Calculated properties

1. Ti3Rh2In3 (P-62m): r2SCAN+rVV10 volume 17 Å³ per atom
2. scandium oxybromide (Pmmn, No. 59): HSE06+D3 volume 20 Å³ per atom [experimental value: volume 20.36 Å³/atom (293 K, diffraction)]
3. thallium gallium aluminum telluride Tl$_2$GaAlTe$_4$ (I$\bar{4}$2m, No. 121): r2SCAN+rVV10 volume 31 Å³ per atom
4. HfRuP (P-62m): r²SCAN volume 15 Å³ per atom
5. barium niobium molybdenum phosphide Ba$_2$NbMo$_3$P$_4$ (P4$_2$/mcm, No. 132): PBE volume 21 Å³ per atom
6. manganese iron gallium germanide Mn$_3$Fe$_6$Ga$_3$Ge$_2$ (Pmmm, No. 47): r²SCAN volume 13 Å³ per atom
7. nickel rhodium arsenide Ni$_3$RhAs$_2$ (P4mm, No. 99): r²SCAN volume 13 Å³ per atom
8. strontium cobalt niobium oxide Sr$_4$CoNbO$_8$ (Cmmm, No. 65): r2SCAN+U volume 13 Å³ per atom
9. ScPtIn (P-62m): r²SCAN volume 19 Å³ per atom
10. intermetallic Hf$_5$GaSn$_3$ (P6$_3$/mcm, No. 193): r²SCAN volume 21 Å³ per atom
11. neptunium trioxide (I4/mcm, No. 140): r²SCAN volume 18 Å³ per atom
12. ytterbium copper antimonide YbCuSb (P6$_3$/mmc, No. 194): r²SCAN volume 22 Å³ per atom
13. rubidium sodium aluminum silicide RbNaAl$_2$Si$_2$ (P4/nmm, No. 129): r²SCAN volume 24 Å³ per atom
14. praseodymium iron phosphide PrFe$_2$P$_2$ (I4/mmm, No. 139), spin polarization neglected: r²SCAN volume 15 Å³ per atom
15. thallium scandium indium selenide TlSc$_2$InSe$_4$ (R$\bar{3}$m, No. 166), spin polarization neglected: r2SCAN+rVV10 volume 26 Å³ per atom
16. strontium bismuth tantalum oxide Sr$_2$BiTaO$_6$ (R3, No. 146): PBE volume 16 Å³ per atom
17. body-centered cubic thorium: r²SCAN volume 32 Å³ per atom [experimental value: volume 34.71 Å³/atom (diffraction)]
18. KNa2BaH5 (C2): r²SCAN volume 18 Å³ per atom
19. intermetallic Y$_6$Pd$_7$ (R$\bar{3}$, No. 148): r²SCAN volume 22 Å³ per atom
20. Sr2SCl2 (P-3m1): r2SCAN+rVV10 volume 28 Å³ per atom
21. rock-salt indium nitride (Fm$\bar{3}$m, No. 225): r2SCAN+rVV10 volume 12 Å³ per atom [experimental value: InN (P63mc): volume 15.39 Å³/atom (diffraction)]
22. Th4C3O (Pm-3m): r²SCAN volume 19 Å³ per atom
23. strontium tungsten nitride Sr$_3$WN$_4$ (Pbca, No. 61): r²SCAN volume 19 Å³ per atom
24. neodymium arsenate (I4$_1$/amd, No. 141): PBEsol volume 14 Å³ per atom
25. intermetallic Ni$_2$Rh$_2$Pt (I4/mmm, No. 139): r²SCAN volume 13 Å³ per atom
26. Chevrel-phase TlMo$_6$S$_8$: r²SCAN volume 20 Å³ per atom
27. potassium copper hydride KCuH$_2$ (I$\bar{4}$2d, No. 122): HSE06 volume 14 Å³ per atom
28. titanium nickel tin antimonide Ti$_2$Ni$_2$SnSb (R3m, No. 160): r2SCAN+rVV10 volume 17 Å³ per atom
29. silver zinc aluminum sulfide AgZn$_2$AlS$_4$ (I$\bar{4}$2m, No. 121): HSE06 volume 21 Å³ per atom
30. osmium iridium boride Os$_2$IrB$_2$ (I4/mmm, No. 139): LDA volume 11 Å³ per atom
31. hexagonal magnesium boron nitride: r²SCAN volume 12 Å³ per atom [experimental value: volume 12.46 Å³/atom (diffraction)]
32. NiRh$_2$Sb$_3$Te$_3$ (Pmn2$_1$, No. 31): r²SCAN volume 23 Å³ per atom